## B2NP [P-4m2], biaxially strained by +1.5% in the (110) plane
DFT (LDA) results
calculated VBM–CBM gap: 1.09 eV

## TaLaCa2O6 [C2/m]
DFT-HSE06 results
mass density: 5.773 g/cm^3
⟨dNN⟩: 2.099 Å
unit-cell parameter a: 9.956 Å
unit-cell parameter b: 5.907 Å
unit-cell parameter c: 5.784 Å
∠(a, c) of the conventional cell: 123.0 degrees

## K3F2Cl [P-3m1]
MS1 results
atomic volume: 23.3 Å³/atom

## Sn2Nb [I4/mmm]
DFT-r2SCAN results
basal-plane ρλ: 15.37 10⁻¹⁶ Ω m²
ρλ along the c-axis: 22.41 10⁻¹⁶ Ω m²

## BiMgAsO4 [Cm]
DFT (LDA) results
conduction-band effective mass: 0.50 m_0

## In6PAs5 [P3m1]
DFT-PBEsol results
ΔEf: -0.18 eV/atom

## AlInZnSeS3 [P1]
DFT-r2SCAN results
atomic volume: 23.5 Å³/atom

## Ni2CaSi [Pmmn]
vdW-DF-cx results
remark: doubtful: it includes the strain energy of another functional's geometry
ΔEf: -0.55 eV/atom

## IrHf2 [I4/mcm]
DFT-r2SCAN results
atomic volume: 19.8 Å³/atom

## BeO [P42/mnm]
PBEsol+D3(BJ) results
atomic volume: 7.0 Å³/atom
measured: volume 6.97 Å³/atom (diffraction)

## Ti3Mo [Amm2]
DFT-PBEsol results
Poisson's ratio (Voigt–Reuss–Hill average): 0.368
aggregate compressional wave velocity VP: 5.601 km/s
transverse sound velocity vt of the polycrystalline aggregate: 2.560 km/s
Debye temperature (elastic): 340.0 K
measured: Ti0.75Mo0.25 (alloy, bcc (β), Im-3m): Debye temperature 320 K (calorimetric, low-temperature specific heat)

## Ge2Sn7C [R3m]
DFT-PBEsol results
atomic volume: 28.4 Å³/atom

## CuIn3Cl4 [I-42m]
DFT-HSE06 results
calculated minimum direct band gap: 2.876 eV
hole effective mass mh* harmonically averaged over directions: 1.919 m_0

## Au2Nb5Ta3 [Amm2], pressurized to 4 GPa
DFT-r2SCAN results
atomic volume: 17.4 Å³/atom

## wurtzite CdSe [P63mc], -0.75% uniaxial deformation along [11-20]
WC results
atomic volume: 28.7 Å³/atom
measured: unstrained CdSe (P63mc): volume 28.05 Å³/atom (diffraction)

## InGa3Al3Sb7 [R3m]
DFT (LDA) results
remark: doubtful: it includes the strain energy of another functional's geometry
ΔEf: -0.14 eV/atom